DFT results

1. BrCs$_{2}$F in P4/mmm, #123: DFT-PBE mean atomic volume 33.5 Å3/atom
2. Hf3Zr2O10 in I4/mmm, -1.5% biaxial strain in the (001) plane: DFT-PBEsol mean atomic volume 10.4 Å3/atom
3. AlO$_{3}$Sc in R32, #155, R3 ordering, 43% unlike pairs: DFT-PBE mean atomic volume 10.3 Å3/atom; vs measured: AlO3Sc (Pnma): volume 9.30 Å³/atom (283 K, diffraction)
4. cubic perovskite BaO$_{3}$Ti, +0.75% isotropic strain within the (110) plane: rigid-ion Morse (force field) mean atomic volume 13.0 Å3/atom; vs measured: unstrained BaO3Ti (Pm-3m): volume 12.89 Å³/atom (diffraction)
5. MoNTa in P4/nmm, #129, -1.6% uniaxial deformation along [100]: PET-MAD-S 1.6 (machine-learned potential) mean atomic volume 12.3 Å3/atom; vs measured: unstrained MoNTa (P4/nmm): volume 12.34 Å³/atom (diffraction)
6. CuInSe$_{2}$ in P$\bar{4}$m2, #115: DFT (LDA) mean atomic volume 24.0 Å3/atom; vs measured: CuInSe2 (I-42d): volume 24.30 Å³/atom (293 K, diffraction)
7. Ga2NAs in P3m1, +0.5% biaxial strain in the (10-10) plane: DFT-PBE mean atomic volume 17.5 Å3/atom
8. AgAuCu$_{2}$ in P4/mmm, #123: EAM (force field) mean atomic volume 14.6 Å3/atom
9. Cu$_{7}$Mo$_{3}$Ti$_{3}$ in R3m, #160: r²SCAN+rVV10 mean atomic volume 13.3 Å3/atom
10. CuIrMo$_{2}$ in Pmm2, #25, under an applied pressure of 4 GPa: PET-OMAD-S (machine-learned potential) mean atomic volume 13.8 Å3/atom
11. Al$_{2}$InSb$_{3}$ in P3m1, #156: PET-MAD-S 1.6 (machine-learned potential) mean atomic volume 31.2 Å3/atom
12. SSeZn$_{2}$ in P3m1, #156, +2% isotropic strain within the (0001) plane: SevenNet-l3i5 (machine-learned potential) mean atomic volume 22.6 Å3/atom
13. Ti2CS2 in I4/mmm, at 6 GPa: PBE+D3(BJ) mean atomic volume 14.9 Å3/atom
14. SnSrRu2O6 in Imm2: DFT-PBEsol mean atomic volume 11.8 Å3/atom
15. GeSi$_{3}$W$_{2}$ in Amm2, #38, +2.4% isotropic strain within the (001) plane: PET-MAD-S 1.6 (machine-learned potential) mean atomic volume 14.3 Å3/atom
16. C40 Ge$_{2}$Ta, -1.5% uniaxial deformation along [0001]: PET-OMat-S (machine-learned potential) mean atomic volume 16.4 Å3/atom; vs measured: unstrained Ge2Ta (P6222): volume 15.79 Å³/atom (diffraction)